Relaxed structures from a DFT study of Se on Te's site in Sb2Te3 (R-3m)

They can include metastable forms and reference structures, such as a clean host or a free molecule. Learned potentials proposed many of the starting structures, and made any amorphous part.

A periodic cell (Sb20SeTe29), relaxed in r2SCAN+rVV10:
50
Lattice="10.7161 -3.7122 0 -4.2864 2.4748 -10.3073 0 14.8487 0" pbc="T T T"
Sb 6.426 1.177 -8.404
Sb -2.138 8.649 -8.353
Sb 2.151 8.656 -8.357
Sb 0.002 12.371 -8.351
Sb 4.328 12.392 -8.4
Sb -2.196 16.112 -8.405
Sb 2.135 1.238 -8.332
Sb -0.002 4.948 -8.337
Sb 4.289 4.936 -8.35
Sb 6.437 8.649 -8.337
Te 4.269 0.012 -6.653
Te 6.412 3.635 -6.697
Te -2.173 3.721 -6.656
Te 2.183 11.186 -6.689
Te 6.412 11.161 -6.658
Te -0.085 14.898 -6.687
Te 2.121 3.731 -6.635
Te -0.01 7.445 -6.645
Te 4.273 7.431 -6.64
Te -2.156 11.139 -6.638
Te 0.02 2.448 -3.656
Te 8.59 2.47 -3.68
Te 2.161 6.173 -3.681
Te 6.446 6.168 -3.671
Te 4.313 9.881 -3.681
Te 8.605 9.886 -3.662
Te 2.16 13.601 -3.661
Te 6.512 -1.288 -3.63
Te 4.247 2.423 -3.63
Te 0.022 9.97 -3.626
Sb 6.424 1.235 -1.977
Sb 4.277 4.947 -1.969
Sb -0.006 4.952 -1.981
Sb 8.569 4.959 -1.974
Sb 2.139 8.674 -1.978
Sb 6.432 8.666 -1.977
Sb 4.294 12.371 -1.974
Sb 8.628 -2.505 -1.914
Sb 2.095 1.203 -1.904
Sb 0.003 12.442 -1.909
Te 4.293 0.001 -0.007
Te 8.572 0.003 -0.008
Te 2.143 3.716 -0.006
Te 6.429 3.712 -0.005
Te 0.003 7.423 -0.003
Te 4.29 7.422 -0.003
Te 8.577 7.418 -0.002
Te 2.146 11.13 -0.006
Te 6.425 11.137 -0.004
Se 0.004 14.845 -0.021

A periodic cell (Sb20SeTe29), relaxed in r2SCAN+rVV10 with forces of up to 0.11 eV/Å left:
50
Lattice="10.7161 -3.7122 0 -4.2864 2.4748 -10.3073 0 14.8487 0" pbc="T T T"
Te -0.007 2.48 -10.284
Te 4.304 2.481 -10.274
Te 2.147 6.178 -10.301
Te 2.138 13.604 -10.304
Sb 6.434 8.638 -8.376
Sb -2.142 8.65 -8.353
Sb 4.301 12.36 -8.358
Sb 2.149 1.23 -8.329
Sb 6.442 1.225 -8.308
Sb 0.001 4.964 -8.308
Sb 4.281 4.958 -8.304
Sb 2.138 8.663 -8.337
Sb -0.005 12.361 -8.334
Sb -2.139 16.076 -8.332
Te 6.41 11.117 -6.682
Te 4.278 -0.012 -6.631
Te -2.162 3.715 -6.61
Te 2.13 3.731 -6.609
Te 6.415 3.732 -6.62
Te -0.02 7.458 -6.617
Te 4.269 7.466 -6.621
Te -2.172 11.148 -6.646
Te 2.123 11.149 -6.638
Te -0.022 14.858 -6.631
Te 0.007 2.448 -3.67
Te 4.328 2.425 -3.667
Te 8.584 2.417 -3.687
Te 2.171 6.153 -3.695
Te 6.447 6.154 -3.695
Te 0.019 9.881 -3.694
Te 4.315 9.903 -3.689
Te 8.577 9.914 -3.666
Te 2.179 13.602 -3.676
Se 6.451 -1.209 -3.364
Sb 2.147 1.233 -1.983
Sb 0.008 4.946 -1.998
Sb 4.288 4.932 -1.973
Sb 8.571 4.934 -2.002
Sb 2.14 8.665 -1.995
Sb 6.428 8.663 -2.01
Sb -0.008 12.383 -1.984
Sb 4.337 12.41 -1.963
Sb 8.53 -2.43 -1.932
Sb 6.428 1.198 -1.926
Te 10.705 -3.702 -0.014
Te 2.149 3.701 0.001
Te 0.007 7.414 -0.02
Te 4.285 7.42 -0.009
Te 8.575 7.414 -0.03
Te 2.159 11.148 -0.034

A periodic cell (Sb20SeTe29, charge +2), relaxed in r2SCAN+rVV10:
50
Lattice="10.7161 -3.7122 0 -4.2864 2.4748 -10.3073 0 14.8487 0" pbc="T T T"
Te 4.231 2.497 -10.26
Te 6.416 6.238 -10.306
Te 4.301 9.94 -10.296
Te 2.076 13.568 -10.255
Te -4.237 17.271 -10.274
Sb 6.417 1.261 -8.403
Sb -0.004 5.002 -8.381
Sb -2.153 8.637 -8.364
Sb 4.262 4.914 -8.263
Sb 2.118 8.698 -8.332
Sb -0.007 12.315 -8.294
Sb 4.315 12.344 -8.301
Sb -2.106 16.067 -8.338
Sb 2.185 1.175 -8.189
Sb 6.383 8.622 -8.238
Te -2.166 3.8 -6.769
Te -0.013 7.441 -6.659
Te 4.307 -0.016 -6.562
Te 2.061 3.718 -6.595
Te 6.408 3.709 -6.64
Te 4.227 7.441 -6.597
Te -2.179 11.134 -6.613
Te 2.12 11.154 -6.599
Te 6.456 11.179 -6.617
Te -0.035 14.825 -6.595
Te -0.684 2.654 -3.808
Se 7.433 -1.055 -3.728
Te 4.349 2.422 -3.679
Te 8.621 2.648 -3.665
Te 2.092 6.095 -3.712
Te 6.419 6.183 -3.713
Te 4.292 9.836 -3.697
Te 0.011 9.879 -3.725
Te 2.177 13.551 -3.671
Te 8.552 9.905 -3.627
Sb 6.597 1.362 -1.996
Sb 4.274 4.929 -2.005
Sb 8.55 5.07 -1.984
Sb 2.096 8.565 -2.048
Sb 6.414 8.627 -1.969
Sb -0.044 12.359 -2.032
Sb 2.346 1.093 -1.898
Sb -0.093 5.046 -1.912
Sb 4.166 12.156 -1.917
Sb 8.571 -2.613 -1.704
Te 4.315 -0.007 -0.1
Te 6.447 3.724 -0.06
Te 2.166 11.097 -0.074
Te 2.118 3.716 -0.016
Te 4.261 7.397 -0.01

A periodic cell (Sb38SeTe56), relaxed in r2SCAN+rVV10:
95
Lattice="-4.2864 9.8991 -10.3073 -15.0026 3.7122 0 -4.2864 12.3739 10.3073" pbc="T T T"
Sb -17.199 12.4 -8.39
Sb -12.871 12.377 -8.33
Sb -8.58 12.372 -8.318
Te -15.072 11.174 -6.678
Te -4.291 7.435 -6.642
Te -10.733 11.14 -6.621
Te -6.424 11.132 -6.644
Te -17.162 14.843 -6.647
Te -12.866 14.851 -6.625
Te -8.577 14.857 -6.62
Te -6.43 6.178 -3.689
Te -17.147 9.901 -3.683
Te -12.868 9.905 -3.689
Te -8.577 9.892 -3.688
Te -4.285 9.901 -3.685
Te -15.001 13.615 -3.684
Te -10.71 13.622 -3.685
Te -6.43 13.618 -3.683
Te -17.141 17.32 -3.682
Te -12.853 17.324 -3.681
Te -10.771 6.153 -3.636
Te -8.567 17.399 -3.627
Sb -8.575 4.947 -1.98
Sb -4.285 4.95 -1.978
Sb -15.004 8.666 -1.987
Sb -10.723 8.662 -1.984
Sb -6.432 8.66 -1.987
Sb -17.145 12.379 -1.984
Sb -12.857 12.379 -1.985
Sb -8.573 12.377 -1.986
Sb -19.29 16.088 -1.983
Sb -15 16.088 -1.98
Sb -10.71 16.097 -1.974
Sb -6.426 16.097 -1.974
Sb -17.144 19.8 -1.984
Sb -12.856 19.799 -1.983
Sb -12.906 4.923 -1.917
Sb -8.57 19.862 -1.907
Te -10.71 3.71 -0.004
Te -6.432 3.712 -0.001
Te -2.153 3.717 -0.001
Te -12.858 7.432 -0.003
Te -8.577 7.425 -0.005
Te -4.292 7.427 -0.002
Te -15.003 11.143 -0.001
Te -10.72 11.14 -0.003
Te -6.432 11.132 -0.004
Te -12.856 14.845 0.004
Te -8.573 14.842 0.001
Te -17.145 14.852 0.004
Te -19.284 18.558 0.002
Te -15 18.56 0.003
Te -10.719 18.554 0.005
Te -21.423 22.268 0.001
Te -17.145 22.273 0.001
Te -12.865 22.275 0.003
Sb -15.007 6.128 1.911
Sb -10.676 21.059 1.923
Sb -10.72 6.186 1.983
Sb -6.432 6.186 1.982
Sb -17.152 9.889 1.972
Sb -12.864 9.89 1.972
Sb -8.576 9.898 1.98
Sb -4.286 9.897 1.983
Sb -15.003 13.608 1.986
Sb -10.719 13.605 1.984
Sb -6.431 13.607 1.984
Sb -17.145 17.325 1.986
Sb -12.853 17.32 1.982
Sb -8.573 17.318 1.986
Sb -19.292 21.035 1.976
Sb -15.003 21.04 1.976
Te -15.009 8.585 3.626
Te -12.804 19.833 3.635
Te -10.723 8.662 3.68
Te -6.435 8.665 3.682
Te -17.146 12.367 3.682
Te -12.866 12.363 3.685
Te -8.575 12.37 3.684
Te -19.29 16.085 3.685
Te -15 16.094 3.688
Te -10.709 16.08 3.689
Te -6.429 16.085 3.683
Te -17.145 19.809 3.687
Te -15.001 11.129 6.619
Te -10.71 11.134 6.625
Te -6.413 11.142 6.646
Te -12.844 14.846 6.619
Te -17.154 14.855 6.645
Te -19.285 18.55 6.643
Te -8.505 14.812 6.677
Sb -14.997 13.615 8.317
Sb -10.705 13.609 8.329
Sb -6.375 13.583 8.39
Se -19.287 16.086 10.298

A periodic cell (Sb20SeTe29), relaxed in HSE06:
50
Lattice="10.7161 -3.7122 0 -4.2864 2.4748 -10.3073 0 14.8487 0" pbc="T T T"
Sb 6.428 1.174 -8.415
Sb 4.291 4.933 -8.361
Sb -2.136 8.646 -8.364
Sb 2.153 8.654 -8.368
Sb 0.004 12.368 -8.362
Sb 4.33 12.389 -8.412
Sb -2.194 16.109 -8.417
Sb 2.137 1.235 -8.344
Sb 0 4.945 -8.348
Sb 6.439 8.646 -8.348
Te 4.273 0.008 -6.687
Te 6.415 3.631 -6.731
Te -2.169 3.717 -6.69
Te 2.125 3.726 -6.669
Te -0.007 7.44 -6.679
Te 4.276 7.427 -6.675
Te -2.152 11.135 -6.672
Te 2.186 11.182 -6.724
Te 6.416 11.157 -6.693
Te -0.082 14.894 -6.722
Te 6.509 -1.284 -3.596
Te 4.244 2.427 -3.595
Te 0.016 2.452 -3.621
Te 8.587 2.474 -3.646
Te 2.157 6.178 -3.647
Te 6.442 6.172 -3.637
Te 4.31 9.885 -3.646
Te 8.601 9.89 -3.627
Te 0.019 9.974 -3.591
Te 2.157 13.605 -3.627
Sb 6.422 1.238 -1.966
Sb -0.008 4.955 -1.97
Sb 4.275 4.95 -1.958
Sb 8.567 4.962 -1.963
Sb 2.137 8.677 -1.967
Sb 6.43 8.669 -1.965
Sb 4.292 12.374 -1.962
Sb 8.626 -2.502 -1.903
Sb 2.093 1.206 -1.893
Sb 0.001 12.445 -1.898
Te 4.293 0.001 -0.007
Te 8.572 0.003 -0.008
Te 2.143 3.716 -0.006
Te 6.429 3.712 -0.005
Te 0.003 7.423 -0.003
Te 4.29 7.422 -0.003
Te 8.577 7.418 -0.002
Te 2.146 11.13 -0.006
Te 6.425 11.137 -0.004
Se 0.004 14.845 -0.021

A periodic cell (Sb20SeTe29), relaxed in DD-RSH-CAM:
50
Lattice="10.7161 -3.7122 0 -4.2864 2.4748 -10.3073 0 14.8487 0" pbc="T T T"
Sb 6.427 1.181 -8.4
Sb 2.157 8.656 -8.355
Sb 4.327 12.388 -8.396
Sb -2.189 16.108 -8.402
Sb 2.139 1.235 -8.331
Sb 0 4.945 -8.333
Sb 4.291 4.932 -8.348
Sb -2.137 8.647 -8.348
Sb 6.438 8.648 -8.335
Sb 0.005 12.37 -8.349
Te 6.409 3.635 -6.689
Te -2.172 3.719 -6.654
Te 2.18 11.181 -6.681
Te 6.415 11.156 -6.655
Te -0.084 14.897 -6.684
Te 4.274 0.007 -6.649
Te 2.124 3.725 -6.634
Te -0.008 7.445 -6.643
Te 4.276 7.427 -6.64
Te -2.155 11.136 -6.637
Te 0.015 2.453 -3.662
Te 8.589 2.473 -3.683
Te 2.157 6.177 -3.682
Te 6.443 6.165 -3.676
Te 4.31 9.886 -3.683
Te 8.603 9.892 -3.664
Te 2.155 13.604 -3.664
Te 6.512 -1.287 -3.636
Te 4.251 2.428 -3.637
Te 0.024 9.971 -3.633
Sb 6.423 1.235 -1.977
Sb 4.273 4.947 -1.971
Sb -0.009 4.954 -1.981
Sb 8.569 4.962 -1.976
Sb 2.137 8.678 -1.979
Sb 6.43 8.667 -1.981
Sb 4.292 12.374 -1.978
Sb 8.622 -2.499 -1.915
Sb 2.095 1.211 -1.91
Sb 0.002 12.438 -1.913
Te 4.295 0.001 -0.007
Te 8.572 0.004 -0.004
Te 2.143 3.717 -0.004
Te 6.429 3.713 -0.007
Te 0.002 7.423 -0.003
Te 4.289 7.421 -0.002
Te 8.576 7.419 -0.003
Te 2.147 11.129 -0.007
Te 6.422 11.135 -0.004
Se 0.005 14.845 -0.02
